Calculated properties

[r2SCAN] Hf1 Si2 Ti1 (Cmmm, orthorhombic) (remark: doubtful: it includes the strain energy of another functional's geometry): formation energy = -0.45 eV per atom
[PET-MAD-S 1.6 (machine-learned potential)] Hg5 Se4 Te1 (I4̄m2, tetragonal): bulk modulus = 44 GPa
[r²SCAN+D4] aluminum nitride, +2% (0001) biaxial strain: volume = 10.6 Å³ per atom [experimental value: unstrained AlN (P63mc): volume = 10.43 Å³/atom (diffraction)]
[rev-vdW-DF2] Ge1 S1 Se1 Sn1 (Pm, monoclinic), -1% (001) biaxial strain: volume = 23.8 Å³ per atom
[PBEsol] Au4 K1 La1 O8 (I4̄, tetragonal), +2% (001) biaxial strain: energy relative to the unstrained cell = 4.505 meV/atom, mean in-plane stress, positive in tension = 2.707 GPa
[r²SCAN+D3(BJ)] CuGaCl4 (P2/m): density = 3.671 g/cm³, mean distance to the nearest neighbour = 2.378 Å, lattice constant a = 5.724 Å, lattice constant b = 3.525 Å, lattice constant c = 6.165 Å, β of the conventional cell = 90.02 °
[PBEsol] Ge1 Hf1 O8 Si1 Zr1 (Imm2, orthorhombic): mean electron effective mass = 0.43 electron masses
[r²SCAN+rVV10] Al3 Ga1 O8 Zn2 (Cm, monoclinic): calculated smallest direct gap = 2.711 eV
[PBEsol] ScAlSi2O7 (C2): mean distance from the Al site to its 6 nearest neighbours = 1.931 Å
[HSE06] rock-salt CdS (Fm-3m): calculated band gap = 1.25 eV [experimental value: CdS (phase not stated): band gap = 2.42 eV (direct, bulk)]
[r2SCAN] MnAl3O6 (R3): density of states within about 0.2 eV of the Fermi level = 0.433 states/eV per atom, spin polarisation near the Fermi level = 100 %, largest spin moment on one atom = 3.783 μB
[WC] Cl6 K2 Li1 Lu1 (R3̄m, rhombohedral): formation energy = -2.20 eV per atom
[PBEsol] O8 Ta1 Ti2 V1 (Pmm2, orthorhombic), +3% [100]/[001] shear strain: mean distance to the nearest neighbour = 1.859 Å, shortest distance from Ti to its first shell of neighbours = 1.812 Å, longest distance from Ti to its first shell of neighbours = 1.987 Å
[MACE-MPA-0 (machine-learned potential)] O'3-sodium nickelate (remark: not the ground state): volume = 10.3 Å³ per atom [experimental value: volume = 9.98 Å³/atom (diffraction)]
[PBE] Cu4 Ga4 V5 (I4/m, tetragonal): largest spin moment on one atom = 0.000 μB
[PBEsol] Cd1 Te2 Zn1 (R3m, rhombohedral): density = 5.838 g/cm³, mean distance to the nearest neighbour = 2.671 Å, lattice constant a = 4.423 Å, lattice constant c = 21.81 Å, mean distance from the Te site to its 4 nearest neighbours = 2.717 Å